Computed values

r2SCAN+rVV10 run on Co₃Ni₂AgSb₆ (R3̄, #148) finished: atomic volume = 17.6 Å^3/atom
rMS-RPBEl run on MgLaPtIn₃ (Pmma, #51) finished: electronic DOS in a window of about ±0.4 eV centered on the Fermi energy = 0.357 states/eV per atom
r²SCAN run on ordered HgS₀.₇₅Te₀.₁₂₅Se₀.₁₂₅ (Pm, #6) finished: atomic volume = 27.7 Å^3/atom
r²SCAN run on TaFeNi₂ (P4/mmm, #123) finished: E_f = -0.13 eV per atom
LDA run on MoIr₂Co (Cmcm, #63), (001) in-plane biaxial strain of +0.75% finished: electronic DOS in a window of about ±0.2 eV centered on the Fermi energy = 0.891 states/eV per atom
r²SCAN run on La₂VNiO₆ (R3̄, #148), (0001) in-plane biaxial strain of -1% (remark: not the ground state) finished: net spin moment = 0.30 μB per atom
HSE06+D3(BJ) run on SnV2S6 (C2/m), spins ferromagnetic finished: net spin moment = 0.22 μB per atom
rSCAN run on hexagonal cadmium sulphide, uniaxial strain ∥ [11̄00]: +1%, transverse dimensions constant finished: calculated energy gap = 1.39 eV [experiment: unstrained CdS (wurtzite, P63mc): band gap = 2.42 eV (at Γ)]
MACE-MPA-0 (machine-learned potential) run on Sr₂Rh₄NiSb₃ (P4̄m2, #115) finished: E_f = -0.60 eV per atom
GW (G0W0@HSE06) run on Li₂SrSnSe₄ (I4̄2m, #121) finished: calculated minimum direct energy gap = 3.370 eV
HSE06 run on CuZnGa2 (Cmcm), -2% biaxial strain in the (010) plane finished: calculated energy gap = 0.00 eV
LDA run on ScSn₂TaO₆ (Fm3̄m, #225) finished: calculated energy gap = 1.81 eV
HSE06 run on ThRhAs (F-43m) finished: E_f = -1.36 eV per atom
LDA+U run on VO2 (Fm-3m), on the lattice of WO2 finished: net spin moment = 0.35 μB per atom
v2-sregTM run on Sb2S2Se (R3m) finished: hole effective mass (harmonic mean over directions) = 0.527 m_0
r²SCAN run on Ta₁₂FeOs₃ (I4/mmm, #139) finished: net spin moment = 0.06 μB per atom
HSE06 run on Co₃Ni₃Ge₂Si₂ (Cm, #8) (remark: doubtful: it includes the strain energy of another functional's geometry) finished: E_f = -0.05 eV per atom
r²SCAN run on RuNi₅ (Amm2, #38), (010) in-plane biaxial strain of +1.2% (remark: doubtful) finished: E_strain = 3.759 meV per atom, average in-plane normal stress (+ tensile, − compressive) = 4.624 GPa
HISS run on epsilon-nickel nitride, (101̄0) in-plane biaxial strain of +1% finished: atomic volume = 9.6 Å^3/atom
LDA run on Hf3ZrO8 (R-3m) (remark: doubtful: it includes the strain energy of another functional's geometry) finished: E_f = -3.98 eV per atom
r2SCAN+rVV10 run on C₂₆H₁₈N₄Ni (Cmc2₁, #36) finished: atomic volume = 9.0 Å^3/atom [experiment: volume = 9.38 Å³/atom (150 K, diffraction)]
r²SCAN run on VTiTaGe₃ (Imm2, #44), at a pressure of 10 GPa finished: distance from germanium to the furthest atom in its first coordination sphere = 2.578 Å, volumetric change = -6.198 %
LDA run on VNi (P4/nmm, #129) finished: E_f = -0.18 eV per atom
r2SCAN+D3(BJ) run on C₁₂Cl₈N₄S₂ (C2/m, #12) finished: unit cell dimension a = 9.967 Å, b lattice parameter = 6.613 Å, c-axis length = 13.18 Å, volumetric mass density = 2.096 g/cm³, average nearest-neighbor distance = 1.493 Å, angle β between the conventional lattice vectors a and c = 91.49 °